First-principles data

Within GGA-PBEsol, B2 MoW is found to have a density of states within about 0.4 eV of the Fermi level of 0.551 states/eV per atom.
Within r²SCAN, SrBaNaO6At (F-43m) is found to have a volume of 15 Å³ per atom.
Within HSE, a neutral Zr vacancy in ZrMoSeTe3 (P3m1) (24-atom cell, from the pure elements) (remark: doubtful: it includes the strain energy of another functional's geometry) is found to have a formation energy of 4.1 eV.
A Ga substitutional on Zn in ZnMg2As2 (P3m1) (substituted fraction x = 1/6) was studied in HSE, where its theoretical widest gap near the Fermi level equals 0.783 eV and its theoretical gap between filled and empty levels equals 0.000 eV.
Within DFT-LDA, S substituting for Cl (site 4 of 4) in W2NCl8 (P-1) (1 in 24) (remark: doubtful: the average over energy may be far from the value at the Fermi level itself, and can even change the other way) is found to have a density of states within about 0.4 eV of the Fermi level of 0.464 states/eV per atom.
Within GGA-PBEsol, a neutral Se vacancy defect in CoRb2Se2 (Ibam) (supercell of 30 atoms) (remark: not the ground state) is found to have a density of states within about 0.4 eV of the Fermi level of 0.634 states/eV per atom, a spin polarisation near the Fermi level of -76.14 %, a net spin moment of the cell of 16 μB and a largest spin moment on one atom of 2.143 μB.
Within HSE, a Mn substitutional on Cu in L12 Cu3Au (Pm-3m) (substituted fraction x = 1/24) is found to have a density of states within about 0.4 eV of the Fermi level of 0.244 states/eV per atom, a spin polarisation near the Fermi level of -2.95 %, a net spin moment of the cell of 4.719 μB and a largest spin moment on one atom of 4.467 μB.
Within PET-OMAD-S (machine-learned potential), La3Bi2Te (Immm) is found to have a formation energy of -1.1 eV per atom.
Within LDA+U, GdCsTe4 (P4/nbm) is found to have a largest spin moment on one atom of 6.913 μB.
Fe8Ti3Sc (R3m) was studied in OFR2 (remark: doubtful), where its density of states within about 0.4 eV of the Fermi level equals 0.789 states/eV per atom, its spin polarisation near the Fermi level equals -7.75 % and its largest spin moment on one atom equals 2.106 μB.
A neutral B interstitial in MnFe5Co6 (Immm) (24-atom cell, from the pure elements) was studied in HSE (remark: doubtful: it includes the strain energy of another functional's geometry), where its formation energy equals 2.6 eV.
HfZrWTiTe8 (C2) was studied in HSE, where its density of states within about 0.4 eV of the Fermi level equals 0.398 states/eV per atom.
Within M06-SX, cubic trihafnium tetranitride (I-43d) is found to have a theoretical widest gap near the Fermi level of 2.289 eV and a theoretical gap between filled and empty levels of 2.289 eV. When it is measured, the band gap is 2.05 eV (soft X-ray absorption and emission spectroscopy).
Within GGA-PBEsol, a neutral Pt vacancy in PtAs (P-3m1) (36-atom cell, As-rich) is found to have a formation energy of 1.8 eV.
Ag4SiSe4 (Cm) was studied in MACE-MPA-0 (machine-learned potential), where its bulk modulus equals 37 GPa.
CoFe4Mn (P3m1) was studied in r²SCAN, where its formation energy equals 0.6 eV per atom.
Within HSE, a Mn2TaSi(1 1 0) slab (Fm-3m) (4.1 Å thick) (remark: doubtful: it includes the strain energy of another functional's geometry) is found to have a surface energy of 1.3 J/m².
A Mo substitutional on Ni in fluorite-type nickel disilicide (substituted fraction x = 1/16) was studied in GGA-PBEsol (remark: doubtful), where its density of states within about 0.4 eV of the Fermi level equals 0.312 states/eV per atom.
The (100) surface of Ag2Al (P4/nmm) (10.0 Å film) was studied in GGA-PBEsol (remark: doubtful), where its density of states within about 0.2 eV of the Fermi level equals 0.355 states/eV per atom.
Cu3Ca2O5 (Cmmm) was studied in r2SCAN+D3(BJ), where its density of states within about 0.4 eV of the Fermi level equals 0.245 states/eV per atom.
Within GGA-PBEsol, a neutral W vacancy defect (site 2 of 3) in W5Nb4Ta (P4/mmm) (supercell of 40 atoms) is found to have a density of states within about 0.4 eV of the Fermi level of 0.747 states/eV per atom.
K4ZnSb2 (R-3m) was studied in HSE12, where its electron effective mass equals 0.24 electron masses.
Within PET-OMAD-S (machine-learned potential), Zn substituting for Cd in Sr2CdO3 (Imm2) (1 in 5) is found to have a substitution energy of -0.3 eV.
a Sn4CdTe5(1 1 0) slab (I4) (7.0 Å thick) was studied in GGA-PBEsol, where its theoretical band gap equals 0.4 eV.
a Ta4SiSe8(0 0 1) slab (F-43m) (10.3 Å thick) was studied in r²SCAN, where its surface energy equals 0.2 J/m².
a bcc vanadium metal(0 0 1) slab (10.4 Å thick) was studied in r2SCAN+rVV10 (remark: doubtful: a missing or small moment may come from starting with too little spin, or none), where its work function equals 3.9 eV. As measured, V (Im-3m) has a work function of 4.3 eV.
A Te substitutional on As (site 2 of 6) in GaIn6As6Sb (Cm) (substituted fraction x = 1/18) was studied in HSE (remark: doubtful), where its substitution energy equals 0.6 eV.
Within DFT-LDA, a ZnCo2Hf2(0 1 0) slab (Immm) (10.3 Å thick) is found to have a work function of 4.4 eV.
Within v2-sregTM, a neutral Sc vacancy defect (site 2 of 2) in In3Sc4N7 (Immm) (supercell of 28 atoms) (remark: doubtful: the moment doesn't fit the electron count, so bands are partly filled on this k-mesh) is found to have a net spin moment of the cell of 2.674 μB and a largest spin moment on one atom of 0.319 μB.
A Cr substitutional on Cu (site 1 of 2) in monoclinic Cu2SiS3 (Cc) (25% Cr substitution) was studied in GGA-PBEsol, where its net spin moment of the cell equals 5 μB and its largest spin moment on one atom equals 3.613 μB.
Within HSE03, a SnPd3Mg2(10-10) slab (P-3m1) (11.7 Å thick) is found to have a theoretical band gap of 0.0 eV.
Cu3Mg2Si (P6_3/mmc) was studied in HSE03, where its density of states within about 0.4 eV of the Fermi level equals 0.194 states/eV per atom.